Simulation summary

Formula; Symmetry; Case; Theory; Remark; Result; measured
Ga3AlN2Sb2; Cmm2; on the lattice of Ga3AlN2As2; DFT-PBEsol; without LO-TO splitting; highest-frequency Γ mode without LO–TO splitting 652 cm-1; -
AlZnPdRh; P4mm; keeping the RhPdZnGa lattice; DFT-r2SCAN; -; "resistivity–mean free path product in the basal plane 11.96 10⁻¹⁶ Ω m²; ρλ along the c-axis 21.54 10⁻¹⁶ Ω m²"; -
WAlCN; P3m1; -; DFT-PBEsol; -; "density of states within about 0.2 eV of the Fermi energy 0.248 states/eV per atom; mean Fermi velocity ⟨v_F⟩ 3.963 10⁵ m/s; isotropic shear modulus μ (Hill approximation) 68.29 GPa; isotropic Young's modulus in the Voigt–Reuss–Hill (VRH) scheme 185.8 GPa; second-order elastic constant C11 354.9 GPa; second-order elastic constant C12 161.3 GPa"; -
Al₂Ru₃Ta; P4/mmm; -; DFT-PBEsol; -; atomic volume 14.0 Å³ per atom; -
Co₂IrLa; R3̄m; keeping the LaFeCo₂ lattice; optB86b-vdW; -; magnetic moment per atom 0.46 μB/atom; -
In₄NP₂As; P4̄m2; -; SCAN0; -; calculated band-gap energy 1.19 eV; -
SnLiKS₂; C2/m; -; DFT-PBEsol; -; m_e* 0.31 m_0; -
CaTe; Pm3̄m; P = 1.5 GPa; GW (G₀W₀@HSE06); -; calculated band-gap energy 0.84 eV; CaTe (Fm-3m) at ambient pressure: optical gap 4.1 eV
In₃B₂P₃As₂; Imm2; -; r2SCAN+rVV10; -; ΔH_f 0.02 eV per atom; -
Al₂ScGaN₄; Cm; -; DFT-HSE06; -; calculated band-gap energy 3.26 eV; -
AgScSe₂; P4̄2₁m; -; DFT-r2SCAN; -; calculated lowest direct band-gap energy E_dir 0.806 eV; -
IrHfSb; F4̄3m; keeping the TiIrSb lattice; DFT-PBEsol; -; wavenumber of the lowest-lying optical phonon at the Brillouin zone centre (negative if imaginary) 190.0 cm-1; -
Cu2Ga3; P-3m1; +1.5% uniaxial strain along [0001]; DFT-HSE06; -; wavenumber of the lowest-lying optical phonon at the Brillouin zone centre (negative if imaginary) 84.95 cm-1; -
MgBeZn4S6; P3m1; -; DFT-HSE06; -; calculated lowest direct band-gap energy E_dir 3.704 eV; -
AlGaB₃N₅; R3m; -; HSEsol; -; "second-order elastic constant C13 108.4 GPa; second-order elastic constant C33 799.4 GPa; second-order elastic constant C44 141.0 GPa; ν_VRH 0.245; Vickers hardness predicted by an empirical model 27.14 GPa; longitudinal sound speed in the polycrystalline material 11.11 km/s"; -
B20 RuSi; -; -2% isotropic strain within the (111) plane; DFT-PBEsol; -; "total energy per atom referenced to zero strain 15.89 meV per atom; mean biaxial stress (tension positive) -10.03 GPa"; -
In₂Zn; I4/mcm; -; DFT-HSE06; -; atomic volume 22.6 Å³ per atom; -
Pb3Ge5; Pmm2; -; DFT-r2SCAN; -; density of states within about 0.4 eV of the Fermi energy 0.177 states/eV per atom; -
MgLa2SiO6; I4/m; +2.4% biaxial strain in the (001) plane, other dimensions held; MACE-MPA-0 (machine-learned potential); -; "total energy per atom referenced to zero strain 15.29 meV per atom; mean biaxial stress (tension positive) 8.468 GPa"; -
SnNiF₆; R3̄; uniaxial [0001] strain of -2%; DFT-HSE06; -; atomic volume 14.0 Å³ per atom; unstrained SnNiF6 (R-3): volume 13.18 Å³/atom (diffraction)
AgRbS; P6₃/mmc; -; DFT (LDA); -; calculated lowest direct band-gap energy E_dir 0.266 eV; -
Cd2Zn2S3Te; P3m1; -; mBEEF; -; atomic volume 24.9 Å³ per atom; -
AlAg₃; Pmm2; -; MS-B86bl; doubtful; mean Fermi velocity ⟨v_F⟩ 8.836 10⁵ m/s; -
GaCsS₂-mC16; -; -; DFT-HSE06; -; calculated lowest direct band-gap energy E_dir 4.344 eV; -